orthorhombic TaW2MoP4 (space group Amm2) by LDA -> electronic DOS in a window of about ±0.2 eV centered on the Fermi energy 0.377 states/eV per atom
trigonal TiSi4TaC6 (space group P3m1), (10-10) biaxial strain, ε = -1.2% by HSE -> computed energy gap 0.00 eV
tetragonal Ba2SrSc (space group P4mm) by PET-MAD-S 1.6 (machine-learned potential) -> bulk modulus K 13 GPa
rhombohedral Sb (space group R-3m), (10-10) biaxial strain, ε = +1.5% by v2-sregTM -> electronic DOS in a window of about ±0.2 eV centered on the Fermi energy 0.070 states/eV per atom
monoclinic W2Ta2C3 (space group C2/m) by GGA-PBEsol (remark: without LO-TO splitting) -> top zone-centre optical mode 733 cm^-1
rhombohedral Ba2LaNbO6 (space group R-3) by MACE-MPA-0+D3(BJ) (machine-learned potential) -> mean atomic volume 16.4 Å³/atom; vs experiment: Ba2LaNbO6 (C2/m): volume 16.10 Å³/atom (diffraction)
rhombohedral Nb2Ru3Sn2 (space group R3m) by MACE-MPA-0 (machine-learned potential) -> elastic stiffness coefficient c44 67.27 GPa, ν (Hill average) 0.334, polycrystalline P-wave velocity 5.715 km s⁻¹, transverse sound velocity vt of the polycrystalline aggregate 2.857 km s⁻¹, Debye temperature ΘD from the average sound velocity 366.6 K
trigonal PbMg3SeTe3 (space group P3m1), same cell size and shape as HgMg3SeTe3 by HSE (remark: without LO-TO splitting) -> top zone-centre optical mode 316 cm^-1